First-principles data

CsGdHgSe3 (Cmcm) was studied in BEEF-vdW, where its calculated band-gap energy equals 1.14 eV. In experiments on CsGdHgSe3 (Cmcm), the band gap is 2.54 eV (orthorhombic, single crystal, (010) face). orthorhombic silver niobate (No. 57) was studied in DFT (PBE), where its calculated band-gap energy equals 1.91 eV. Experiment gives it a band gap of 2.8 eV (polycrystal, UV-vis absorption). RuIn3 (No. 136) (using the r²SCAN-relaxed structure) was studied in PBEsol with its own U and V (remark: with U alone), where its calculated band-gap energy equals 0.05 eV. rhombohedral BiFeO3 (R3c) was studied in r²SCANh, where its calculated band-gap energy equals 3.17 eV.